Computed values

| compound | space group | case | functional | remark | result | experiment |
|---|---|---|---|---|---|---|
| WTaN₂ | P3m1, no. 156 | (112̄0) surface plane, 6.0 Å film | DFT-LDA | - | work function 4.17 eV | - |
| Ti2CN | Pmmn | (001) surface, 6.0 Å film | GGA-PBE | - | calculated band gap 0.00 eV | - |
| NbTa₃Si₄C₈ | P3m1, no. 156 | antimony on the silicon site (site 4 of 4), 25% Sb | GGA-PBE | - | density of states within about 0.4 eV of the Fermi level 0.274 states/eV per atom | - |
| ScAlO3 | R3c | - | GGA-PBEsol | doubtful | electron effective mass 2.64 m_e | - |
| Al₂GaAs₂Sb | P3m1, no. 156 | neutral gallium antisite on the aluminum site (next to 1 As and 3 Sb), 24-atom cell, from the pure elements | PET-OMat-S (machine-learned potential) | - | formation energy 0.06 eV | - |
| Hf2Ti3CN4 | R3m | - | revPBE | - | density of states within about 0.4 eV of the Fermi level 0.355 states/eV per atom | - |
| Al₄CuIr | R3̄m, no. 166 | (112̄0) surface plane, 8.3 Å film | r²SCAN | - | calculated band gap 0.00 eV | - |
| Hf6Te5SeS6 | - | sheet | GGA-PBE | doubtful: it includes the strain energy of another functional's geometry | energy of mixing from HfSeS and HfTeS as such sheets 0.481 meV/atom | - |
| diamond-cubic Ge | Fd-3m | (001) surface, 12.8 Å film, hydrogen-capped | GGA-PBE | - | electron affinity 4.00 eV | - |
| Ga₃NPAs | Cm, no. 8 | (0 1 0) surface plane, 7.3 Å film | GGA-PBEsol | - | surface energy 0.71 J/m2 | - |
| LiCoAs | P4/nmm | (001) surface, 18.2 Å film | LDA (VWN) | doubtful: it includes the strain energy of another functional's geometry | surface energy 0.48 J/m2 | - |
| Pd₃Ti₂ | Cmcm, no. 63 | (0 0 1) surface plane, 9.1 Å film | GGA-PBE | doubtful: it includes the strain energy of another functional's geometry | surface energy 1.49 J/m2 | - |
| zirconium diarsenide | Pnma, no. 62 | - | DFT-LDA | - | formation energy -0.94 eV/atom | - |
| Al₆GaSb₇ | I4̄m2, no. 119 | neutral vacancy on the antimony sublattice (site 1 of 4), 28-atom cell, from the pure elements | PW91 | doubtful: it includes the strain energy of another functional's geometry | formation energy 2.38 eV | - |
| NiPtSi₂ | - | (110)-oriented film, about 9 Å thick, with Ru for the outermost Ni | GGA-PBEsol | - | work function 5.06 eV | - |
| niobium arsenide | I4₁md, no. 109 | - | GGA-PBE | - | formation energy -0.67 eV/atom | - |
| WSSe | Cm, no. 8 | - | optB88-vdW | - | calculated band gap 0.88 eV | WSSe (P3m1): optical gap 1.9 eV (film, 1 layer, 0 K, photoluminescence) |
| ordered Cu₂Sb₀.₅As₀.₅ | P4mm, no. 99 | phosphorus on the arsenic site, 1 in 4 | GGA-PBE | - | substitution energy 0.13 eV | - |
| YSc3InN5 | I4mm | (110) surface, 4.6 Å film | DFT-LDA | doubtful: it includes the strain energy of another functional's geometry | surface energy 1.22 J/m2 | - |
| NiO | R-3m | neutral O vacancy, 28-atom cell | GGA-PBE | - | net spin moment of the cell 0.000 μB; largest spin moment on one atom 1.350 μB | - |
| MoSnS4 | P-6m2 | Sb substituting for Sn, 1 in 4 | DFT-LDA | - | substitution energy 0.86 eV | - |
| AlGaIn₂As₄ | R3m, no. 160 | - | r²SCAN | - | calculated widest gap near the Fermi level 0.451 eV; calculated gap between filled and empty levels 0.451 eV | - |
| SnHf₂SiO₈ | I4̄m2, no. 119 | - | MACE-MPA-0 (machine-learned potential) | - | volume 12.3 Å³/atom | - |
| Bi2Sb2Te5Se | Cm | - | HSE | - | calculated band gap 0.39 eV | - |
| Mo₂WTa₂ | Fmmm, no. 69 | - | r²SCAN | - | volume 16.6 Å³/atom | - |
| MoPBr | - | 2D sheet | GGA-PBE | doubtful | electron affinity 3.24 eV | - |
| Al₄Ni₃ | C2/m, no. 12 | (0 0 1) surface plane, 18.6 Å film | GGA-PBEsol | - | surface energy 2.32 J/m2 | - |
| In2Al3As5 | Imm2 | - | GGA-PBEsol | - | lowest optical phonon at the zone centre (negative if imaginary) 45.15 cm⁻¹ | - |
| ordered Nb₀.₅Ta₀.₅Mo | Fm3̄m, no. 225 | (1 1 0) surface plane, 6.8 Å film | GGA-PBE | - | density of states within about 0.2 eV of the Fermi level 1.166 states/eV per atom | - |
| MgZnO2 | P3m1 | (11-20) surface, 8.2 Å film | PBE+D3(BJ) | - | calculated band gap 2.12 eV | Mg0.5Zn0.5O (alloy): band gap 4.5 eV (film) |
| MoW₃S₃Se₅ | P3m1, no. 156 | neutral vacancy on the selenium sublattice (site 5 of 5), 36-atom cell | GGA-PBEsol | - | calculated widest gap near the Fermi level 0.261 eV; calculated gap between filled and empty levels 0.085 eV | - |
| NbTaC | P3m1, no. 156 | - | GGA-PBEsol | - | formation energy -0.61 eV/atom | - |